DFT-PBE gives a sheet of BiInSeTe2 a theoretical min. direct gap of 0.886 eV.

DFT-PBE predicts that ordered Sn$_{0.5}$Ge$_{0.5}$Se [Pmc2$_{1}$, #26] (+1% strain applied along the [100] axis) (remark: doubtful: the k-points may have missed a band edge, or a crossing of bands) has a CBM effective mass of 0.22 m₀.

DFT (LDA) gives WMoP2I2 [P-6m2] (at 2 GPa) an electronic density of states near the Fermi level (within about 0.2 eV) of 0.520 states/eV per atom.

DFT-PBE predicts that ScInN2 [C2/m] (+1.6% uniaxial strain along [001]) has an atomic volume of 12.4 Å^3/atom.

PET-MAD-S 1.6 (machine-learned potential) predicts that In$_{2}$S [Pn$\bar{3}$m, #224] has a formation energy per atom of 0.29 eV/atom.

DFT-PBEsol predicts that Ti$_{3}$Nb$_{3}$Al$_{2}$C$_{4}$ [P$\bar{3}$m1, #164] (+2% (0001) biaxial strain) has a strain along the (0001) plane normal of -1.556 %.

RPBE gives YNbO$_{4}$ [Cmmm, #65] a harmonic average of the effective mass of holes over crystal directions of 2.364 m₀.

In experiments on ScB2 (P6/mmm), the volume is 10.08 Å³/atom (diffraction). optB86b-vdW gives AlB2-type ScB2 [P6/mmm] an atomic volume of 10.0 Å^3/atom.

DFT (LDA) gives HgAg$_{3}$ [Pm$\bar{3}$m, #221] (cell parameters taken from HgTi$_{3}$) an average nearest-neighbor distance ⟨d$_{NN}$⟩ of 2.855 angstrom and a mean Ag-site bond distance (CN = 12) of 2.855 angstrom.

vdW-DF2 predicts that Sn$_{4}$AsF$_{4}$Cl [Cm, #8] (+2% (010) biaxial strain) has an atomic volume of 25.8 Å^3/atom.

DFT (LDA) predicts that a freestanding sheet of YTe$_{2}$I$_{2}$ has an ionization potential of 5.79 eV.

DFT-PBE predicts that ordered EuS$_{0.5}$Se$_{0.5}$ [R$\bar{3}$m, #166] has a ⟨v$_{F}$⟩ of 1.423 10⁵ m/s and a highest spin magnetic moment among all atomic sites of 6.581 Bohr magnetons.

EAM (force field) gives CoCuAl$_{2}$ [P4/mmm, #123] (at p = 7.5 GPa) an atomic volume of 12.6 Å^3/atom.

DFT-r2SCAN predicts that SnC [P6$_{3}$mc, #186] (remark: without LO-TO splitting) has a top zone-centre optical mode of 657 cm^-1.

DFT-r2SCAN predicts that WMoGe$_{2}$Si$_{2}$ [Amm2, #38] (remark: doubtful: it includes the strain energy of another functional's geometry) has a formation energy per atom of -0.17 eV/atom.

PET-OMat-S (machine-learned potential) predicts that Cr$_{4}$N$_{3}$ [I4/mmm, #139] has a formation energy per atom of -0.41 eV/atom.